PBEsol+D3 run on C16H14IN3S2 (#1), at 6 GPa finished: computed bandgap energy = 2.2 eV
r2SCAN+D4 run on Zn3N2 (#69) finished: computed bandgap energy = 0.0 eV [experiment: Zn3N2 (cubic anti-bixbyite, Ia-3): band gap 1.2 eV (film, optical transmittance and reflectance)]
r²SCAN run on Zr5Cu2Zn (#139) finished: computed bandgap energy = 0.0 eV
rVV10 run on C8H5ClN4 (P-1), at 4.5 GPa finished: computed bandgap energy = 2.1 eV
SCAN run on Zr2MoAu (#123) finished: computed bandgap energy = 0.0 eV
evGW@r2SCAN run on K2TaSBr5 (I4mm) finished: computed bandgap energy = 4.6 eV
HSE run on Nb2SbO7F (Cmmm), -1.5% biaxial strain in the (001) plane finished: computed bandgap energy = 3.5 eV
HSE run on stannite Ag2ZnSiSe4, -1.5% biaxial strain in the (001) plane, other dimensions held finished: computed bandgap energy = 1.5 eV
HSE06+D3 run on CaAgTeBr (#166), on the lattice of CaAgTeI finished: computed bandgap energy = 2.6 eV
HSE12 run on Ru2PtAl3 (#123) finished: computed bandgap energy = 0.0 eV
MS-PBEl run on ordered Cd0.5Zn0.5S0.25Se0.75 (#160) finished: computed bandgap energy = 1.0 eV
HSE run on Mg4ZnHgAs4 (P3m1), -4.5% uniaxial strain along [0001] finished: computed bandgap energy = 0.6 eV
HSE run on CsCl-type NiAl finished: computed bandgap energy = 0.0 eV [experiment: band gap 0 eV (CsCl structure, metallic, no gap)]
rev-vdW-DF2 run on La2AsTe (P63/mmc) finished: computed bandgap energy = 0.0 eV
rMS-RPBEl run on Pd3Au2Al (#65), -3% biaxial strain in the (001) plane finished: computed bandgap energy = 0.0 eV
HSE run on YbCl2 (#58), on the lattice of YbBr2 (remark: 4f levels left out) finished: computed bandgap energy = 6.2 eV